First-principles data

PBEsol+DMFT run on cubic MoPt3 (Pm-3m, No. 221), +1.5% biaxial strain in the (001) plane, other dimensions held finished: calculated E_gap = 0.00 eV
r2SCAN run on PdSiSe (Pca21) (remark: doubtful: the gap is so narrow that the bands may be inverted) finished: me* = 0.13 m0
optPBE-vdW run on orthorhombic ordered Hf0.5Zr0.5Se5 (Amm2, No. 38), -1.2% biaxial strain in the (001) plane finished: calculated E_gap = 0.00 eV
PBEsol run on tetragonal ScRuZn5 (P4/mmm, No. 123), -1.2% biaxial strain in the (001) plane finished: mean atomic volume = 16.2 Å^3/atom
AM05 run on rhombohedral Ba2LaTaO6 (R-3, No. 148), -0.75% uniaxial strain along [1-100] (remark: doubtful: the cells may differ in a second way, such as a distortion that only some of them made, so their differences needn't come from the stated change) finished: calculated E_gap = 3.55 eV
MACE-MPA-0 (machine-learned potential) run on trigonal IrCoPbO6 (P-31m, No. 162) finished: bulk modulus K = 59 GPa
PBEsol run on tetragonal ordered InP0.4As0.6 (I-4m2, No. 119) finished: mean atomic volume = 27.1 Å^3/atom
SCAN run on rhombohedral WB2 (tungsten diboride) (R-3m, No. 166) finished: electronic DOS in a window of about ±0.2 eV centered on the Fermi energy = 0.286 states/eV per atom
r2SCAN run on trigonal PbGe2SSe2 (P3m1, No. 156) (remark: doubtful: it includes the strain energy of another functional's geometry) finished: E_form = -0.30 eV/atom
r2SCAN+rVV10 run on tetragonal Cr4MgGa (P4/nmm, No. 129) (remark: not the ground state; doubtful) finished: spin polarization near the Fermi level = -0.57 %, largest atomic spin magnetic moment = 2.959 μB
r2SCAN+D3(BJ) run on monoclinic WMo2S2Se4 (Cm, No. 8) finished: E_form = -0.81 eV/atom
HSE06+D3 run on monoclinic Sb2OS2 (antimony oxysulfide) (C2/m, No. 12) finished: mean atomic volume = 21.9 Å^3/atom [observed: Sb2OS2 (P-1): volume 21.36 Å³/atom (diffraction)]
PBEsol+DMFT run on tetragonal V4NO (I4_1md, No. 109), on the lattice of Ti4NO finished: calculated E_gap = 0.00 eV
PBEsol+DMFT run on tetragonal VCo4Ga3 (P4/mmm, No. 123) finished: largest persistent d-electron local moment in the paramagnet = 0.431 μB, maximum equal-time d-shell moment = 1.878 μB, mass enhancement m*/m = 1.625
AM05 run on tetragonal Mg2CuInSe4 (I-4, No. 82), at 6 GPa finished: calculated E_gap = 1.17 eV
optB86b-vdW run on tetragonal MnPd5Bi (P4/mmm, No. 123), spins up-up-down finished: magnetization M = 0.21 μB per atom